{"formula": "HgSnCs₂I₆", "sg": "R-3, rhombohedral", "xc": "PET-OMAD-S (machine-learned potential)", "average volume per atom [Å³ per atom]": 43.0}
{"formula": "MgHfAg4", "sg": "Cmmm", "case": "at 1.5 GPa", "xc": "DFT-PBEsol", "average volume per atom [Å³ per atom]": 17.3}
{"formula": "MgCuP", "sg": "F-43m", "xc": "PBEsol+D3(BJ)", "average volume per atom [Å³ per atom]": 15.4}
{"formula": "ordered Mg₀.₅Zn₀.₅O", "sg": "P3m1, trigonal", "case": "(1+1) SL", "xc": "PET-MAD-S 1.6 (machine-learned potential)", "average volume per atom [Å³ per atom]": 11.8}
{"formula": "NbRuSi", "sg": "P4/nmm", "xc": "hybrid DFT (HSE06)", "average volume per atom [Å³ per atom]": 15.1}
{"formula": "InPdPt", "sg": "C2/m, monoclinic", "xc": "HISS", "average volume per atom [Å³ per atom]": 16.4}
{"formula": "Ta₂CaO₆", "sg": "P4/mmm, tetragonal", "experiment": "Ta2CaO6 (Pnma): volume = 12.41 Å³/atom (diffraction)", "xc": "SOGGA", "average volume per atom [Å³ per atom]": 13.4}
{"formula": "Ti4Zn", "sg": "I4/mmm", "xc": "hybrid DFT (HSE06)", "remark": "doubtful: it relaxed to a cell whose proportions differ from the given one's by over 8%", "average volume per atom [Å³ per atom]": 16.7}